Calculated properties

| formula | space group | system | method | remark | result | experiment |
|---|---|---|---|---|---|---|
| monoclinic Au8Cu4Bi | #12 | Bi_Au[0] defect (site 2 of 4), simulation box of 26 atoms | vdW-DF-C09 | - | density of states within about 0.4 eV of the Fermi level 0.349 states/eV per atom | - |
| Rb3LuF6 | C2/m | (010) surface, 13.1 Å film | HSE06 | - | surface energy 0.24 J/m² | - |
| Ir2Ni4GaSi | P-4m2 | In substituting for Si, 1 in 4 | r2SCAN | - | density of states within about 0.4 eV of the Fermi level 0.723 states/eV per atom; spin polarisation near the Fermi level -49.58 %; net spin moment of the cell 11.1 μB; largest spin moment on one atom 0.882 μB | - |
| rhombohedral BaIrGa2 | #166 | (11-20) face, film thickness 8.6 Å | HSE06 | - | density of states within about 0.2 eV of the Fermi level 0.549 states/eV per atom | - |
| monoclinic GeSiCSn | #6 | Vac_Ge[0] defect (next to 3 Si and 1 Sn), simulation box of 32 atoms | r2SCAN | - | mean outward shift of the defect site's first shell of neighbours -0.250 Å; largest shift of a host atom 0.426 Å | - |
| Zn2Hg3SeTe4 | C2 | - | evGW0@r2SCAN | - | theoretical band gap 0.61 eV | - |
| tetragonal Hf2Sn | #139 | (001) face, film thickness 9.6 Å | mBEEF | - | surface energy 2.65 J/m² | - |
| BaBiO3 | R3 | Sn substituting for Bi (site 2 of 2), 1 in 8 | mBEEF | - | net spin moment of the cell 1 μB; largest spin moment on one atom 0.181 μB | - |
| tetragonal silver lanthanum double molybdate | #82 | - | HSE06 | - | theoretical band gap 4.23 eV | - |
| trigonal Li6Sn2SiF18 | #143 | - | r2SCAN0 | - | theoretical band gap 9.55 eV | - |
| CaYSe2F | P4/nmm | - | r2SCAN+D3(BJ)-ATM | doubtful: the gap is so narrow that the bands may be crossed or inverted | theoretical smallest direct gap 0.237 eV | - |
| La2NiGa10 | I4/mmm | neutral Ga vacancy (site 3 of 4), 26-atom cell | r2SCAN | - | mean outward shift of the defect site's first shell of neighbours -0.210 Å; largest shift of a host atom 0.330 Å | - |
| ScCo4Al | F-43m | Ga substituting for Co, 1 in 16 | PBEsol | - | density of states within about 0.4 eV of the Fermi level 1.146 states/eV per atom; spin polarisation near the Fermi level -38.35 %; largest spin moment on one atom 1.025 μB | - |
| monoclinic Ba2In3Bi2 | #12 | (100) face, film thickness 17.3 Å | optB88-vdW | - | density of states within about 0.2 eV of the Fermi level 0.515 states/eV per atom | - |
| tetragonal ordered Hf0.5Ti1.5Pd | #99 | Vac_Pd[0] defect (8-fold site), simulation box of 24 atoms | MS-B86bl | - | density of states within about 0.4 eV of the Fermi level 0.823 states/eV per atom | - |
| hexagonal Na3Ca3InP4 | #186 | Sr_Na defect, 1 out of 12 | PET-OMAD-S (machine-learned potential) | - | substitution energy -0.87 eV | - |
| rhombohedral Sc3Hf5P8 | #166 | Cl_P defect (next to 4 Hf and 2 Sc), 6.25% Cl doping | HSE06 | - | density of states within about 0.4 eV of the Fermi level 0.285 states/eV per atom | - |
| tetragonal ZrTiZnGa | #119 | (100) face, film thickness 4.1 Å | vdW-DF2 | - | work function 3.98 eV | - |
| cubic IrRhAl2 | #225 | (110) face, film thickness 4.2 Å | HSE06 | doubtful | work function 4.95 eV | - |
| tetragonal IrCo2Ni2Al5 | #99 | Ir_Ni[0] defect (next to 8 Al, 1 Co, 1 Ir and 4 Ni), simulation box of 40 atoms | r2SCAN | - | density of states within about 0.4 eV of the Fermi level 0.324 states/eV per atom; spin polarisation near the Fermi level 19.57 %; net spin moment of the cell 5.585 μB; largest spin moment on one atom 0.841 μB | - |
| tetragonal Hf4IrAs | #124 | Ga_As defect, 1 out of 4 | PBEsol | - | substitution energy 0.93 eV | - |
| trigonal Ru4Rh | #164 | Au_Ru defect (site 4 of 4), 4.17% Au doping | TASK | - | density of states within about 0.4 eV of the Fermi level 0.877 states/eV per atom | - |
| rhombohedral YTaN2 | #166 | (10-10) face, film thickness 3.7 Å | HSE06 | doubtful: it includes the strain energy of another functional's geometry | surface energy 2.07 J/m² | - |
| SrVZnF6 | P312 | neutral F vacancy, 27-atom cell | HSE06 | doubtful: the k-mesh, or the interpolation on it, may be too coarse | theoretical gap between filled and empty levels 0.092 eV | - |
| rhombohedral zinc thioindate | #160 | - | r2SCAN+D3(BJ) | - | theoretical smallest direct gap 0.576 eV | ZnIn2S4 (hexagonal, P63mc): band gap 2.5 eV (powder, 300 K, UV-Vis diffuse reflectance) |
| rhombohedral Co6Pd | #166 | - | r2SCAN | - | volume 11.5 Å³ per atom | - |
| Ga2PAs | P21/m | (010) surface, 9.8 Å film | HSE06 | - | surface energy 0.80 J/m² | - |
| blue gold (AuIn2) | - | W_Au defect, 1 out of 8 | HSE06 | - | density of states within about 0.4 eV of the Fermi level 0.329 states/eV per atom | - |
| Ti2PdSi2 | C2/m | neutral Pd-on-Ti antisite (site 1 of 2), 30-atom cell, from the pure elements | HSE06 | doubtful: it includes the strain energy of another functional's geometry | formation energy 0.61 eV | - |
| monoclinic BaO6Br2 | #15 | - | r2SCAN | - | volume 18.2 Å³ per atom | volume 17.99 Å³/atom (diffraction) |
| FeCo8 | I4/mmm | (100) surface, 14.8 Å film | HSE06 | - | theoretical band gap 0.00 eV | - |
| tetragonal Y4BiTe3 | #139 | (100) face, film thickness 12.2 Å | HSE12s | - | work function 3.17 eV | - |